DFT results

According to PET-MAD-S 1.6 (machine-learned potential), tetragonal CaZnGe [P4/nmm] has a bulk elastic modulus of 56 GPa.
At the rVV10 level, monoclinic TiSnSe4 [C2/m] (ε_biax = -1.2% in the (100) plane) shows a calculated VBM–CBM gap of 0.00 eV.
At the optPBE-vdW level, orthorhombic BeCdSeTe [Pmm2] ((100) biaxial strain, ε_∥ = +1.5%, ε_⊥ = 0) (remark: without LO-TO splitting) shows a highest phonon wavenumber at q = 0 (without LO–TO splitting) of 431 cm^-1.
At the PET-MAD-S 1.6 (machine-learned potential) level, tetragonal CsRbK4Te2H2 [I4/mmm] shows a V/N of 32.9 A^3/atom.
According to hybrid DFT (HSE06), PdCoIn2 [Fm-3m] has a lowest zone-center optical phonon frequency (negative if imaginary) of 117.9 cm^-1.
According to optPBE-vdW, monoclinic Rb2N2F [C2/m] has a V/N of 22.2 A^3/atom.
According to DFT (r2SCAN), Nb2CrMn [Fm-3m] has a ΔE_f of 0.10 eV atom⁻¹.
According to SG4, tetragonal Sc6HfZrCu4 [I4/mmm] has a V/N of 18.7 A^3/atom.
According to DFT (r2SCAN), Ga2Al2B3P7 [Imm2] has a ΔE_f of -0.37 eV atom⁻¹.
At the DFT (r2SCAN) level, rhombohedral bismuth indate (BiInO3) [R3c] shows an ε_s of 31.3. In the lab, BiInO3 (Pnma) shows a static permittivity of 45 (film, impedance analyser).
At the DFT (LDA) level, monoclinic In4Al2NSbAs4 [Pm] (under uniaxial strain of +1.5% in the [100] direction) shows a V/N of 24.4 A^3/atom.
According to SCAN, rhombohedral zinc silicon diarsenide (ZnSiAs2) [R3m] has a N(E) within ~0.2 eV of E_F of 0.110 states/eV per atom.
According to r2SCAN+SOC, ZnPtSn [F-43m] (on the lattice of MgPtSn) has a N(E) within ~0.2 eV of E_F of 0.396 states/eV per atom and an avg. Fermi velocity v_F of 10.34 10⁵ m/s.
According to DFT-PBEsol, NiAs-type MgTe [P63/mmc] has a calculated E_g (direct) of 1.950 eV. Experimentally, MgTe (F-43m) has a band gap of 3.6 eV.
At the r2SCAN+D3(BJ)-ATM level, Rb2YScS4 [P2/m] (remark: without LO-TO splitting) shows a highest phonon wavenumber at q = 0 (without LO–TO splitting) of 302 cm^-1.
According to DFT (r2SCAN), tetragonal Zr4W [I4/m] (using the Ta4W cell parameters) has a N(E) within ~0.2 eV of E_F of 1.031 states/eV per atom.
According to hybrid DFT (HSE06), tetragonal MgAg2SnSe4 [I-4] has a calculated VBM–CBM gap of 1.32 eV.
According to MACE-MPA-0 (machine-learned potential), cubic K2SnH6 [Fm-3m] (remark: without LO-TO splitting) has a highest phonon wavenumber at q = 0 (without LO–TO splitting) of 1429 cm^-1.
According to SevenNet-0+D3(BJ) (machine-learned potential), monoclinic Ca4PBiBr2 [P2/m] has a V/N of 28.7 A^3/atom.
At the DFT (r2SCAN) level, scandium orthoaluminate perovskite shows a ΔE_f of -3.58 eV atom⁻¹.
According to PET-OMat-S+D3(BJ) (machine-learned potential), triclinic NaAlP2Se3S3 [P1] (remark: without LO-TO splitting) has a highest phonon wavenumber at q = 0 (without LO–TO splitting) of 530 cm^-1.
At the DFT-PBEsol level, monoclinic CuZr2 [C2/m] (P = 5 GPa) shows a V/N of 18.0 A^3/atom. Measurements on CuZr2 (I4/mmm) at ambient pressure find a volume of 19.33 Å³/atom (diffraction).
At the DFT (r2SCAN) level, hexagonal Sc4SnC2Sb [P-6m2] shows a cell parameter a of 3.397 Å, a unit-cell parameter c of 14.51 Å, a density of 5.090 g cm⁻³ and a mean nearest-neighbour (NN) spacing of 2.503 Å.
According to r2SCAN+SOC, rhombohedral FrLuSe2 [R-3m] ((10-10) biaxial strain, ε_∥ = +1.6%, ε_⊥ = 0) has a strain energy of 4.924 meV/atom and a mean in-plane normal stress in the tension-positive convention of 1.480 GPa.